Computed values

## Ba2FeTaO6 (Fm-3m), neutral Fe-on-Ta antisite, 40-atom cell
GGA-PBEsol results
remark: not the ground state; doubtful: the moment doesn't fit the electron count, so bands are partly filled on this k-mesh
total magnetization of the cell: 22.33 Bohr magnetons
highest spin magnetic moment among all atomic sites: 3.918 Bohr magnetons

## V6PdAl (Pm-3), neutral Pd vacancy, 32-atom cell
HSE12 results
density of states N(E) averaged over approximately EF ± 0.4 eV: 0.822 states/eV per atom

## magnesium fluorotitanate (Fm-3m, #225), Cu atom occupying a Mg lattice site (CuMg), 1 in 8
r²SCAN results
total magnetization of the cell: 1 Bohr magnetons
highest spin magnetic moment among all atomic sites: 0.834 Bohr magnetons

## (110) B2 zirconium cobalt surface (Pm-3m, #221), 13.3 Å film
r²SCAN results
remark: not the ground state
net spin moment: 0.34 μB/atom

## Sr₂IrZn (R3m, #160)
BLYP results
density of states N(E) averaged over approximately EF ± 0.4 eV: 0.537 states/eV per atom

## germanium(II) selenide (R-3m, #166), freestanding sheet, 2 layers
MVS results
CBM depth below vacuum: 3.72 eV
experiment: GeSe (Pnma): electron affinity = 4.27 eV (ionisation energy less the band gap)

## Pa3P4 (I-43d), neutral Pa vacancy, 28-atom cell
optB88-vdW results
density of states N(E) averaged over approximately EF ± 0.4 eV: 1.243 states/eV per atom

## aluminium diboride (P6/mmm, #191), Pd atom occupying an Al lattice site (PdAl), 1 in 24
GGA-PBEsol results
density of states N(E) averaged over approximately EF ± 0.4 eV: 0.133 states/eV per atom

## HfAuCu4 (F-43m)
r²SCAN-L results
density of states N(E) averaged over approximately EF ± 0.4 eV: 0.426 states/eV per atom

## β-manganese monoselenide
PBEsol+DMFT results
largest paramagnetic-state d-shell local moment at long times: 4.816 Bohr magnetons
largest equal-time local magnetic moment of any d shell: 4.835 Bohr magnetons

## ordered Sc₀.₅Al₀.₅N (P2/m, #10), Si atom occupying an Al lattice site (SiAl) (site 1 of 3), 1 in 8
HSE results
calculated maximum bandgap in the neighbourhood of the Fermi energy: 2.002 eV
calculated E_LUMO − E_HOMO: 0.000 eV

## CoNiAuCuN (Pmmm, #47)
r²SCAN results
density of states N(E) averaged over approximately EF ± 0.4 eV: 0.503 states/eV per atom
spin polarization P close to the Fermi level: -54.81 %
highest spin magnetic moment among all atomic sites: 1.736 Bohr magnetons
mixing energy relative to Ni₂AuCuN and Co₂AuCuN in the P4/mmm structure: 9.710 meV per atom

## K₂TeI₂Br₂ (Fmmm, #69)
HSE results
calculated band gap: 2.36 eV

## Mg₆CdZnO₈ (Cmmm, #65), Sb atom occupying a Mg lattice site (SbMg) (site 2 of 2), 1 in 12
r²SCAN results
a: 6.185 angstrom
b: 17.74 angstrom
unit-cell edge length c: 3.076 angstrom
average of the 6 shortest interatomic distances from the doping site: 2.267 angstrom
change in average atomic volume: 6.307 %

## MgPb4S2Se3 (R3m)
GGA-PBEsol results
elastic modulus C44: 43.97 GPa
VRH Poisson's ratio: 0.285
speed of sound (longitudinal, polycrystalline): 3.606 km s⁻¹
polycrystalline transverse sound velocity: 1.977 km s⁻¹
Debye temperature derived from elastic moduli: 222.5 K

## LiScI₄ (C2/m, #12), freestanding sheet, 2 layers
HSE06+D3 results
E_vac − E_VBM: 6.76 eV

## Ti₄PdCu (P2/m, #10)
r²SCAN results
a: 4.143 angstrom
b: 4.150 angstrom
unit-cell edge length c: 5.857 angstrom
volumetric mass density: 6.371 g cm⁻³
mean nearest-neighbour (NN) spacing: 2.738 angstrom
mean Cu–neighbor distance (12 nearest neighbors): 2.805 angstrom

## (10-10) CdZn₂S₂Se surface (P6₃mc, #186), 3.4 Å film
GGA-PBEsol results
CBM depth below vacuum: 3.50 eV

## HfSnS4 (P-3m1), Al substituting for Sn, 16.7% Al
HSE06+D3(BJ) results
calculated maximum bandgap in the neighbourhood of the Fermi energy: 1.368 eV
calculated E_LUMO − E_HOMO: 0.000 eV

## TaWSSe₃ (P3m1, #156)
r²SCAN results
density of states N(E) averaged over approximately EF ± 0.4 eV: 0.339 states/eV per atom

## ordered AlP₀.₆Sb₀.₄ (Imm2, #44)
GGA-PBEsol results
remark: doubtful
electron band mass: 0.33 m_0

## B1 cadmium monosulfide, Sc atom occupying a Cd lattice site (ScCd), 1 in 16
PET-OMat-S+D3(BJ) (machine-learned potential) results
substitution energy: -3.26 eV

## Au3Ag2BiIn2 (Fmmm)
HISS results
density of states N(E) averaged over approximately EF ± 0.4 eV: 0.249 states/eV per atom

## (100) Mg₂CdZn₂Se₅ surface (I-4m2, #119), 8.2 Å film
r²SCAN-L results
calculated band gap: 2.15 eV